First-principles data

| Compound | Symmetry | System | Method | Remark | Computed bandgap energy [eV] | experimental value |
|---|---|---|---|---|---|---|
| cubic HfRuAl$_{2}$ | F$\bar{4}$3m, #216 | - | MGGAC | - | 0.5 | - |
| SrCu2SiS3Se | P1 | - | HSE06 | - | 2.6 | - |
| MgCd2S3 | P-3m1 | -0.5% biaxial strain in the (0001) plane | HSE06 | - | 1.9 | - |
| tetragonal ScAgAu | I4mm, #107 | - | HSE06 | - | 0.0 | - |
| hexagonal TiAs | P$\bar{6}$m2, #187 | biaxial ε$_{∥}$ = -2%, (0001) plane | HSE12s | - | 0.0 | unstrained TiAs (P63/mmc): band gap = 0 eV (metallic, no gap) |
| monoclinic CdSnSe$_{2}$ | C2/m, #12 | - | HISS | - | 0.0 | - |
| CdI2-type HfS$_{2}$ | - | - | LMBJ | - | 1.8 | band gap = 1.96 eV |
| cubic TiAgCu$_{4}$ | F$\bar{4}$3m, #216 | strained +1.5% in shear between [001] and [110] | r²SCAN+SOC | - | 0.0 | - |
| ScRhZn4 | F-43m | +1.2% uniaxial strain along [001] | HSE06 | - | 0.5 | - |
| cubic TiAgIn | F$\bar{4}$3m, #216 | - | GW (G0W0 from r²SCAN) | doubtful: the gap is so narrow that the bands may be crossed or inverted | 0.1 | - |
| PoAlGaS4 | I-4 | - | r²SCAN | - | 2.0 | - |
| trigonal SrMgCdH$_{6}$ | P312, #149 | - | TASK | - | 3.6 | - |
| trigonal AlGa$_{3}$N$_{2}$P$_{2}$ | P3m1, #156 | lattice parameters set to AlGa$_{3}$N$_{2}$As$_{2}$ values | r²SCAN | - | 0.0 | - |
| CuAu-ordered CuAlSe$_{2}$ | - | - | HSE06+D3 | - | 2.1 | CuAlSe2 (chalcopyrite, I-42d): band gap = 2.7 eV (298 K) |
| monoclinic CaSe$_{2}$ | C2/c, #15 | - | AM05 | - | 0.2 | - |
| monoclinic Sc$_{3}$N$_{2}$ | C2/m, #12 | - | HSE06 | - | 0.0 | - |